Crystal	Symmetry	Case	Functional	Remark	Volume [Å³ per atom]	observed
TaNb6WC4	P3m1	-	DFT-r2SCAN	-	13.9	-
C28H16N2	C2/c	P = 4.5 GPa	HSE06+D3(BJ)	doubtful: the cell isn't fully relaxed	8.3	C28H16N2 (C2/c) at ambient pressure: volume = 10.38 Å³/atom (190 K, diffraction)
HgEu3STe3	R3m	+2% biaxial strain parallel to (11-20)	DFT-r2SCAN	-	32.0	-
Ru3PtAl4	R-3m	-	DFT-r2SCAN	-	13.4	-
Nb-Co-Zn compound Nb5CoZn4	P4/mmm	-	DFT-HSE06	-	15.8	-
BaHfNb2O8 (barium hafnium niobium oxide)	P-3m1	-	DFT-HSE06	-	18.0	-
Ti-Pt-Al compound TiPt2Al	P4/mmm	-3% biaxial strain parallel to (001)	EAM (force field)	doubtful: it relaxed to a cell whose proportions differ from the given one's by over 8%	15.4	-
ordered PbGe0.5Si0.5P2	I-4	-	DFT-PBEsol	-	22.4	-
urea (CH4N2O)	-	-	rVV10	-	8.9	volume = 9.11 Å³/atom (293 K, diffraction)
RbAs4N3O6	P6/mmm	-	r²SCAN+D3(BJ)	-	16.2	-
CaPbTe2 (calcium lead telluride)	P4/mmm	-	DFT (LDA)	-	31.4	-
C4H6I2N2Zn	Cmcm	at 8 GPa	DFT (LDA)	-	11.7	C4H6I2N2Zn (Cmcm) at ambient pressure: volume = 17.37 Å³/atom (220 K, diffraction)